DFT results

## PbCdSeTe in Amm2, at 8 GPa
DFT (PBEsol) results
volume: 25 Å³/atom

## W2MoS6 in P3m1, -3% biaxial strain in the (0001) plane
rVV10 results
volume: 18 Å³/atom

## cubic ZrO2
DFT (PBEsol) results
volume: 11 Å³/atom
observed: volume = 10.99 Å³/atom (diffraction)

## MgZnSn2O6 in R3, -2% biaxial strain in the (0001) plane
PET-OMat-S (machine-learned potential) results
volume: 12 Å³/atom